When hexagonal VNbC₂ in P6̄m2, no. 187 (-3% biaxial strain in the (0001) plane) is calculated with DFT-PBE, the a-axis length is 2.874 Å, the c is 5.598 Å, the D_calc is 6.961 g/cc, the mean nearest-neighbour (NN) spacing is 2.143 Å, the d_min(V–first shell) is 2.114 Å and the distance from vanadium to the furthest atom in its first coordination sphere is 2.114 Å.
When orthorhombic SnGeO₄ in Cmmm, no. 65 (at 2.5 GPa) is calculated with DFT-PBEsol, the a-axis length is 6.428 Å, the b lattice parameter is 6.528 Å, the c is 3.047 Å, the D_calc is 6.632 g/cc, the mean nearest-neighbour (NN) spacing is 1.924 Å and the d_min(Ge–first shell) is 1.881 Å.
When trigonal In₅GaN₆ in P3m1, no. 156 (+0.5% uniaxial strain along [0001]) is calculated with DFT-PBE, the a-axis length is 3.519 Å, the c is 17.25 Å, the D_calc is 6.532 g/cc, the mean nearest-neighbour (NN) spacing is 2.127 Å, the d_min(In–first shell) is 2.162 Å and the distance from indium to the furthest atom in its first coordination sphere is 2.211 Å.
We ran DFT-PBEsol on CuAu-I-type Ga₂AsSb and found that its a-axis length is 4.178 Å, its c is 5.901 Å, its D_calc is 5.420 g/cc, its mean nearest-neighbour (NN) spacing is 2.531 Å, its d_min(Sb–first shell) is 2.614 Å and its distance from antimony to the furthest atom in its first coordination sphere is 2.614 Å.
We ran DFT-r2SCAN on hexagonal Ti₃Pb in P6₃/mmc, no. 194 (+1.2% biaxial strain in the (0001) plane) and found that its a-axis length is 6.027 Å, its c is 4.762 Å, its D_calc is 7.776 g/cc, its mean nearest-neighbour (NN) spacing is 2.930 Å, its d_min(Ti–first shell) is 2.913 Å and its distance from titanium to the furthest atom in its first coordination sphere is 3.115 Å.
When trigonal LaNdO₃ in P3m1, no. 156 (-0.8% biaxial strain in the (0001) plane) is calculated with DFT (LDA), the a-axis length is 3.774 Å, the c is 5.984 Å, the D_calc is 7.448 g/cc, the mean nearest-neighbour (NN) spacing is 2.340 Å, the d_min(O–first shell) is 2.251 Å and the distance from oxygen to the furthest atom in its first coordination sphere is 3.073 Å.
When ferroelectric NaNO₂ (+2% uniaxial strain along [010]) is calculated with DFT-PBE, the a-axis length is 3.610 Å, the b lattice parameter is 5.585 Å, the c is 5.591 Å, the D_calc is 2.033 g/cc, the mean nearest-neighbour (NN) spacing is 1.590 Å and the d_min(N–first shell) is 1.274 Å. Experimentally, NaNO2 (Imm2) has a = 3.665, b = 5.358, c = 5.67 Å (diffraction, on the paper's own axes). Experimentally, unstrained NaNO2 (β, Imm2) has a density of 2.168 g/cm³ (298 K).
When trigonal Mo₃Ru₆Co in P3m1, no. 156 (-1.5% biaxial strain in the (0001) plane) is calculated with DFT-PBEsol, the a-axis length is 2.669 Å, the c is 21.78 Å, the D_calc is 11.78 g/cc, the mean nearest-neighbour (NN) spacing is 2.612 Å, the d_min(Co–first shell) is 2.518 Å and the distance from cobalt to the furthest atom in its first coordination sphere is 2.669 Å.
When monoclinic SnSSe in Cm, no. 8 (-1% uniaxial strain along [010]) is calculated with PBE+D3(BJ), the a-axis length is 24.62 Å, the b lattice parameter is 3.716 Å, the c is 6.512 Å, the D_calc is 5.308 g/cc, the mean nearest-neighbour (NN) spacing is 2.632 Å and the d_min(Sn–first shell) is 2.595 Å.
We ran DFT-PBEsol on rhombohedral LaAlO₃ (+0.75% uniaxial strain along [11-20]) and found that its a-axis length is 5.343 Å, its c is 13.06 Å, its D_calc is 6.559 g/cc, its mean nearest-neighbour (NN) spacing is 2.012 Å, its d_min(Al–first shell) is 1.897 Å and its distance from aluminum to the furthest atom in its first coordination sphere is 1.905 Å. Experiment gives unstrained LaAlO3 (perovskite, R-3c) a = 3.793 Å (pseudocubic lattice parameter) and a density of 6.532 g/cm³ (from unit-cell volume).
When TiIrO4 in Cmmm (-1% uniaxial strain along [001]) is calculated with DFT-PBEsol, the a-axis length is 6.420 Å, the b lattice parameter is 6.470 Å, the c is 3.027 Å, the D_calc is 8.032 g/cc, the mean nearest-neighbour (NN) spacing is 1.964 Å and the d_min(Ti–first shell) is 1.959 Å.
When Sr2CuTeO6 in I4/m (+2.4% biaxial strain in the (001) plane) is calculated with DFT-r2SCAN, the a-axis length is 5.554 Å, the c is 8.292 Å, the D_calc is 6.004 g/cc, the mean nearest-neighbour (NN) spacing is 2.084 Å, the d_min(O–first shell) is 1.908 Å and the distance from oxygen to the furthest atom in its first coordination sphere is 2.030 Å. Experiment gives unstrained Sr2CuTeO6 (I4/m) a = 5.431, c = 8.466 Å (diffraction).
When NiAs-type CrTe in P63/mmc (-1% biaxial strain in the (0001) plane) is calculated with DFT-PBEsol, the a-axis length is 3.989 Å, the c is 5.965 Å, the D_calc is 7.258 g/cc, the mean nearest-neighbour (NN) spacing is 2.743 Å, the d_min(Cr–first shell) is 2.743 Å and the distance from chromium to the furthest atom in its first coordination sphere is 2.982 Å. Experimentally, unstrained CrTe (NiAs type, P63/mmc) has a = 3.981, c = 6.211 Å.
We ran PBE+D3(BJ) on HfVS4 in C2/m (spins ferromagnetic) and found that its a-axis length is 12.68 Å, its b lattice parameter is 3.409 Å, its c is 5.919 Å, its D_calc is 5.223 g/cc, its mean nearest-neighbour (NN) spacing is 2.412 Å and its lattice parameter β (conventional cell) is 117.3 degrees.
When hexagonal Cu₃PAs in P6̄m2, no. 187 is calculated with DFT-PBEsol, the a-axis length is 3.802 Å, the c is 6.758 Å, the D_calc is 5.821 g/cc and the mean nearest-neighbour (NN) spacing is 2.254 Å.
When orthorhombic Fe₆CoNi in Amm2, no. 38 is calculated with DFT-PBEsol, the a-axis length is 3.964 Å, the b lattice parameter is 5.624 Å, the c is 7.929 Å, the D_calc is 8.505 g/cc and the mean nearest-neighbour (NN) spacing is 2.423 Å.
We ran DFT-PBEsol on Hf2SnGeO8 in Immm (at 5 GPa) and found that its a-axis length is 6.219 Å, its b lattice parameter is 6.609 Å, its c is 6.655 Å, its D_calc is 8.212 g/cc, its mean nearest-neighbour (NN) spacing is 1.958 Å and its d_min(Sn–first shell) is 1.996 Å.
We ran DFT-PBEsol on tetragonal Fe₂PtPd in P4/mmm, no. 123 (no spin) and found that its a-axis length is 3.696 Å, its c is 3.628 Å, its D_calc is 13.84 g/cc and its mean nearest-neighbour (NN) spacing is 2.590 Å.
When tetragonal Cu₂AsCl in P4mm, no. 99 is calculated with rev-vdW-DF2, the a-axis length is 3.551 Å, the c is 5.970 Å, the D_calc is 5.238 g/cc and the mean nearest-neighbour (NN) spacing is 2.457 Å.
When monoclinic PbGa₂O₄ in Cc, no. 9 (-1.5% biaxial strain in the (001) plane) is calculated with DFT-PBE, the a-axis length is 5.262 Å, the b lattice parameter is 9.387 Å, the c is 8.813 Å, the D_calc is 6.266 g/cc, the mean nearest-neighbour (NN) spacing is 1.921 Å and the d_min(Pb–first shell) is 2.310 Å.
When trigonal TiSeS in P3̄m1, no. 164 is calculated with PBE+D3(BJ), the a-axis length is 3.411 Å, the c is 11.40 Å, the D_calc is 4.595 g/cc, the mean nearest-neighbour (NN) spacing is 2.475 Å, the d_min(Se–first shell) is 2.529 Å and the distance from selenium to the furthest atom in its first coordination sphere is 2.529 Å.
When hexagonal Mn₆GaSn in P6̄m2, no. 187 (-0.8% uniaxial strain along [0001]) is calculated with DFT-PBEsol, the a-axis length is 5.241 Å, the c is 4.134 Å, the D_calc is 8.747 g/cc, the mean nearest-neighbour (NN) spacing is 2.464 Å, the d_min(Ga–first shell) is 2.591 Å and the distance from gallium to the furthest atom in its first coordination sphere is 2.626 Å.
We ran DFT-PBE on CuAu-I ordered InGaAs2 in P-4m2 and found that its a-axis length is 4.215 Å, its c is 5.997 Å, its D_calc is 5.212 g/cc and its mean nearest-neighbour (NN) spacing is 2.555 Å.
When cubic WMo₄Re₁₂Mn₁₂ in I4̄3m, no. 217 is calculated with DFT-PBE, the a-axis length is 9.191 Å.